DFT results

Na3TaSe2S2 [Fmm2] was studied in DFT-HSE06, where its theoretical energy band gap equals 3.3 eV.
Within MS1, ZrTiPt [P4/nmm] is found to have a theoretical energy band gap of 0.0 eV.
Within DFT-HSE06, Ca2Ga4Se3S5 [Pm] is found to have a theoretical energy band gap of 3.3 eV.
Within PBEsol+DMFT, alpha-cobalt [P63/mmc] (+2% strain along the [1-100] axis, no transverse cell relaxation) is found to have a theoretical energy band gap of 0.0 eV. Experimentally, unstrained Co (P63/mmc) has a band gap of 0 eV (a metal, no gap).
Within AM05, SrPtAs [P-6m2] is found to have a theoretical energy band gap of 0.0 eV. Experimentally, SrPtAs (P63/mmc) has a band gap of 0 eV (a metal, no gap).
TiNbZn4 [F-43m] was studied in DFT-HSE06, where its theoretical energy band gap equals 0.0 eV.
YPt [P63/mmc] was studied in DFT-HSE06, where its theoretical energy band gap equals 0.0 eV.
Within DD-r2SCANH, MgCd2S3 [I-4m2] is found to have a theoretical energy band gap of 3.3 eV.